Within PET-OMAD-S (machine-learned potential), NbAlRu intermetallic (space group #51) is found to have a Hill shear modulus of 77.44 GPa, a Young's modulus (Voigt–Reuss–Hill average) of 202.6 GPa, a VRH Poisson's ratio of 0.308, a polycrystalline longitudinal elastic wave velocity vl of 5.910 km s⁻¹, a transverse sound velocity vt of the polycrystalline aggregate of 3.112 km s⁻¹ and a Debye temperature from elastic constants of 417.3 K.

C₁₆H₁₀ZnN₄O₂ (space group #2) (at 3 GPa) was studied in LAK (remark: doubtful), where its effective mass of electrons equals 5.98 m_0.

Sr₂CdAuZn₄ intermetallic (space group #6) was studied in DFT (PBEsol) (remark: doubtful: it relaxed to a cell whose proportions differ from the given one's by over 8%), where its density of electronic states g(E) within roughly 0.2 eV on either side of the Fermi level equals 0.565 states/eV per atom.

Within HSE06 hybrid DFT, As₂SSc₃ (space group #164) (remark: doubtful: it includes the strain energy of another functional's geometry) is found to have a ΔHf of -1.77 eV per atom.

Within HSE06 hybrid DFT, MnIrO₄ (manganese iridium oxide) (space group #10) (-2% biaxial strain in the (100) plane) (remark: doubtful) is found to have a largest on-site spin moment of 3.095 μ_B.

Within DFT (PBEsol), Al₄BN₄P (space group #160) is found to have a cell volume per atom of 10.8 Å³/atom.

WSe2 (space group R-3m) was studied in r2SCAN+rVV10, where its cell volume per atom equals 20.6 Å³/atom. In experiments on WSe2 (P63/mmc), the volume is 20.15 Å³/atom (diffraction).

Within DFT (PBEsol), TaWMo₂Co₁₂ intermetallic (space group #187) (-2% biaxial strain in the (0001) plane) is found to have a density of electronic states g(E) within roughly 0.4 eV on either side of the Fermi level of 0.902 states/eV per atom, an electron spin polarization in an energy window around EF of -1.86 %, a largest on-site spin moment of 0.231 μ_B, a strain energy Es of 17.99 meV atom⁻¹ and a mean in-plane normal stress in the tension-positive convention of -13.31 GPa.

Within DFT (PBEsol), ScMn₂Ga₄ intermetallic (space group #139) is found to have a frequency of the lowest Γ-point optical mode (negative values denote imaginary frequencies) of 94.37 cm⁻¹.

AuCs₅O₂S (space group #123) was studied in MACE-MPA-0 (machine-learned potential), where its elastic tensor component C44 equals 5.20 GPa, its VRH Poisson's ratio equals 0.313, its polycrystalline longitudinal elastic wave velocity vl equals 2.678 km s⁻¹, its transverse sound velocity vt of the polycrystalline aggregate equals 1.398 km s⁻¹ and its Debye temperature from elastic constants equals 138.5 K.

LuTaO₄ (lutetium tantalum oxide) (space group #88) was studied in PET-OMat-S (machine-learned potential), where its elastic tensor component C11 equals 267.8 GPa, its elastic tensor component C12 equals 133.6 GPa, its elastic tensor component C13 equals 66.70 GPa, its elastic tensor component C33 equals 217.8 GPa and its elastic tensor component C44 equals 22.55 GPa.

FeCo7 (space group Pmmm) was studied in PBEsol+SOC, where its magnetization M equals 1.74 μ_B/atom.

Within SCAN+rVV10, MnHgTe₂ (manganese mercury telluride) (space group #166) (spins up-up-down-down) (remark: doubtful) is found to have an energy relative to the ferromagnetically initialized state of 103.2 meV per Mn atom.

Within r2SCAN meta-GGA, IrNi₃Cu₃Al intermetallic (space group #160) is found to have a ΔHf of -0.06 eV per atom.

Within SevenNet-0 (machine-learned potential), Pb3ZnS2Te2 (space group P3m1) (remark: without LO-TO splitting) is found to have a top zone-centre optical mode of 222 cm⁻¹.

Within r2SCAN+rVV10, WMo2Te6 (space group C2/m) (-1.2% biaxial strain in the (001) plane) (remark: doubtful: the average over energy may be far from the value at the Fermi level itself, and can even change the other way) is found to have a density of electronic states g(E) within roughly 0.2 eV on either side of the Fermi level of 0.527 states/eV per atom.

Within optB88-vdW, Mn₃Fe₃Pt₂Ni₂ intermetallic (space group #99) (at 6 GPa) is found to have a density of electronic states g(E) within roughly 0.2 eV on either side of the Fermi level of 0.844 states/eV per atom, an electron spin polarization in an energy window around EF of -9.44 % and a largest on-site spin moment of 3.395 μ_B.

Within MACE-MPA-0 (machine-learned potential), C₄CrSiTi₂ (space group #156) (on the lattice of Ti2SiMoC4) is found to have a Hill shear modulus of 54.31 GPa, a Young's modulus (Voigt–Reuss–Hill average) of 139.4 GPa, an elastic tensor component C11 of 208.9 GPa, an elastic tensor component C12 of 85.43 GPa, an elastic tensor component C13 of 61.78 GPa and an elastic tensor component C33 of 148.2 GPa.

Within SOGGA, HfRu₃Si₄ (hafnium ruthenium silicide) (space group #6) is found to have a density of electronic states g(E) within roughly 0.2 eV on either side of the Fermi level of 0.283 states/eV per atom.

C6H8Cl6Cu2N4 (space group P-1) (-0.8% biaxial strain in the (001) plane) was studied in SOGGA11 (remark: not the ground state), where its largest on-site spin moment equals 0.536 μ_B.

Within DFT (PBEsol), PtBiSe (platinum bismuth selenide) (space group #31) (+0.75% shear strain between [001] and [100]) is found to have a density of electronic states g(E) within roughly 0.2 eV on either side of the Fermi level of 0.534 states/eV per atom, a strain energy Es of 0.103 meV atom⁻¹ and a shear stress of 0.179 GPa.

Within MS-PBEl, LuCo3CuC (space group P6/mmm) (remark: doubtful: it includes the strain energy of another functional's geometry) is found to have a ΔHf of -0.16 eV per atom.

BeO (beryllium oxide) (space group #136) was studied in GLLB-SC, where its effective mass of electrons equals 0.59 m_0.

Within r2SCAN meta-GGA, β-Li₃O₄Ta (space group #15) (-3% uniaxial strain along [100]) is found to have a strain energy Es of 2.964 meV atom⁻¹ and a tension-positive uniaxial stress of -2.996 GPa.

C₂F₃N (space group #36) (at 3 GPa) was studied in r2SCAN+D4, where its effective mass of electrons equals 1.99 m_0.

Within r2SCAN meta-GGA, RbHgCO3F (space group P-6m2) (on the lattice of RbCdCO3F) is found to have an effective mass of electrons of 0.30 m_0.

Within GFN1-xTB (tight binding), Ge4SiC (space group P3m1) (at 10 GPa) is found to have a density of electronic states g(E) within roughly 0.2 eV on either side of the Fermi level of 0.148 states/eV per atom.

Within r2SCAN meta-GGA, In4Al3As4Bi3 (space group R3m) is found to have a cell volume per atom of 29.9 Å³/atom.

TaNbO5 (space group Immm) was studied in SCAN (remark: doubtful: it includes the strain energy of another functional's geometry), where its ΔHf equals -3.02 eV per atom.

MoSe₂ (molybdenum selenide) (space group #187) was studied in DFT-LDA, where its effective mass of electrons equals 0.57 m_0. Experiment gives MoSe2 (1H monolayer, P63/mmc) an electron mass of 0.8 m_e (monolayer, temperature dependence of Shubnikov-de Haas oscillation amplitude).

C₁₈H₁₀F₂N₂O₄ (space group #2) (at 1 GPa) was studied in HSE06+D3(BJ), where its density of electronic states g(E) within roughly 0.4 eV on either side of the Fermi level equals 0.072 states/eV per atom.

Ba3GeS4 (space group P4/mmm) (on the lattice of Ba3SnS4) was studied in BEEF-vdW, where its computed band gap equals 1.47 eV.